{"formula": "orthorhombic Y2Rh4Ga3BC2", "sg": "Amm2", "xc": "PET-MAD-S 1.6 (machine-learned potential)", "heat of formation [eV per atom]": -0.36}
{"formula": "CaAl2Ga2O7", "sg": "P-1", "xc": "r²SCAN", "effective mass of electrons [m₀]": 0.41}
{"formula": "tetragonal Sr3Sc2Au2O5Se2", "sg": "I4/mmm", "xc": "MACE-MPA-0 (machine-learned potential)", "atomic volume [Å3/atom]": 17.2}
{"formula": "SnGe2Si7", "sg": "R3m", "xc": "r²SCAN", "heat of formation [eV per atom]": 0.07}
{"formula": "tetragonal K2Mg2AsBi", "sg": "P4mm", "xc": "r²SCAN", "atomic volume [Å3/atom]": 30.1}
{"formula": "tetragonal HgZnSe2", "sg": "I-42d", "xc": "r2SCAN+D3(BJ)-ATM", "m_h* (harmonic average over directions) [m₀]": 0.146}
{"formula": "monoclinic Sr2CaSnTe2Se2", "sg": "P2/m", "case": "+2.4% shear strain between [001] and [010]", "xc": "GGA-PBEsol", "strain energy [meV per atom]": 1.440, "shear stress τ [GPa]": 0.619}
{"formula": "YTiPt4Al2", "sg": "P-6m2", "xc": "GGA-PBEsol", "ρ(300 K) [uOhm cm]": 33.2}
{"formula": "orthorhombic TiNi2", "sg": "Cmcm", "xc": "GGA-PBEsol", "lowest Γ-point phonon frequency excluding acoustic modes (imaginary reported as negative) [1/cm]": 125.9}
{"formula": "tetragonal Cs2Ba2AsSb", "sg": "P4mm", "xc": "r²SCAN", "one-third of the trace of the high-frequency dielectric tensor": 5.873, "n_∞ (orientational average)": 2.423}
{"formula": "Y3HfN4", "sg": "Cmmm", "xc": "HSE", "computed energy band gap [eV]": 0.00}
{"formula": "tetragonal NaAlS2", "sg": "P-4m2", "xc": "GAM", "isotropic shear modulus μ (Hill approximation) [GPa]": 13.58, "Young's modulus E in the Hill approximation [GPa]": 37.04, "C11 [GPa]": 100.0, "C12 [GPa]": 7.35, "C13 [GPa]": 29.25}
{"formula": "monoclinic MgCdZnSe2S", "sg": "C2", "xc": "PET-OMAD-S (machine-learned potential)", "transverse sound velocity v_t of the polycrystalline aggregate [km s⁻¹]": 2.010, "Debye temperature derived from elastic moduli [K]": 232.5}
{"formula": "beta-As2Te3", "case": "-4.5% uniaxial strain along [0001]", "xc": "rVV10", "lowest Γ-point phonon frequency excluding acoustic modes (imaginary reported as negative) [1/cm]": -57.34}
{"formula": "monoclinic Cd3Ga3Sb3SeS2", "sg": "Cm", "xc": "GGA-PBEsol", "remark": "doubtful: it relaxed to a cell whose proportions differ from the given one's by over 8%", "atomic volume [Å3/atom]": 27.2}
{"formula": "orthorhombic Ga2AlNP2", "sg": "Imm2", "xc": "SCAN", "computed energy band gap [eV]": 0.68}
{"formula": "trigonal Ga3AlN4", "sg": "P3m1", "xc": "HSE", "computed energy band gap [eV]": 3.64, "lab value": "Al0.25Ga0.75N (alloy): optical gap 4.2 eV (film, nanostructure, 10 K, approximate absorption edge, waveguide layer in GaN quantum dot heterostructure, photoluminescence excitation)"}
{"formula": "tetragonal LaSeF", "sg": "P4/nmm", "case": "on the lattice of LaSF", "xc": "DFT-LDA", "computed energy band gap [eV]": 0.75, "lab value": "unstrained LaSeF (P4/nmm): band gap 2.2 eV"}
{"formula": "monoclinic La3Bi6SbAs2", "sg": "C2/m", "case": "+1% biaxial strain in the (010) plane, other dimensions held", "xc": "r²SCAN", "mean density of states in a window of roughly ±0.4 eV centred on E_F [states/eV per atom]": 0.559, "strain energy [meV per atom]": 2.417, "mean in-plane stress σ_∥ (positive = tensile) [GPa]": 1.280}
{"formula": "stannite-type Cu2HgSnSe4", "case": "+1.5% uniaxial strain along [110], other dimensions held", "xc": "r²SCAN", "strain energy [meV per atom]": 1.626, "uniaxial normal stress (compression negative) [GPa]": 1.399}
{"formula": "trigonal NbV3CN3", "sg": "P3m1", "case": "on the lattice of NbW3CN3", "xc": "r²SCAN", "avg. NN distance r_NN [Å]": 2.163, "average distance from the V site to its 6 nearest neighbors [Å]": 2.168}
{"formula": "L12 TiPd3", "sg": "Pm-3m", "case": "-0.75% biaxial strain in the (111) plane", "xc": "MEAM (force field)", "atomic volume [Å3/atom]": 14.8, "lab value": "unstrained TiPd3 (Pm-3m): volume 13.94 Å³/atom (diffraction)"}
{"formula": "cubic Mg3ZnSe4", "sg": "P-43m", "xc": "PBEsol+SOC", "computed smallest direct gap [eV]": 1.926}
{"formula": "monoclinic NaSnH", "sg": "P2_1/m", "xc": "HSE", "heat of formation [eV per atom]": -0.11}
{"formula": "ZnHg4SSeTe3", "sg": "Cm", "xc": "AM05", "computed energy band gap [eV]": 0.00}
{"formula": "Fr2Na3I2Br3", "sg": "C2/m", "xc": "HSE", "remark": "doubtful", "m_h* (harmonic average over directions) [m₀]": 1.656}
{"formula": "tetragonal MgLaAl2", "sg": "P4/mmm", "xc": "optB88-vdW", "remark": "doubtful", "Fermi velocity averaged over the Fermi surface [10⁵ m/s]": 5.154}
{"formula": "BaBe2N2", "sg": "I4/mcm", "xc": "r²SCAN", "C33 [GPa]": 147.4, "C44 [GPa]": 40.98, "Hill-averaged Poisson ratio": 0.246, "longitudinal wave velocity of the polycrystalline aggregate [km s⁻¹]": 6.499, "transverse sound velocity v_t of the polycrystalline aggregate [km s⁻¹]": 3.772, "Debye temperature derived from elastic moduli [K]": 524.1}
{"formula": "orthorhombic Be4TeSe3", "sg": "Amm2", "xc": "r2SCAN-L", "atomic volume [Å3/atom]": 19.4}
{"formula": "Zr4RuRh", "sg": "P4/mmm", "xc": "LDA (VWN)", "computed energy band gap [eV]": 0.00}
{"formula": "MoSi2-type Au2Al", "case": "+0.8% uniaxial strain along [110]", "xc": "r²SCAN", "mean strain normal to the load axis [%]": -0.274}
{"formula": "GaBN2", "sg": "P-4m2", "xc": "r2SCAN+D3(BJ)", "computed energy band gap [eV]": 3.56}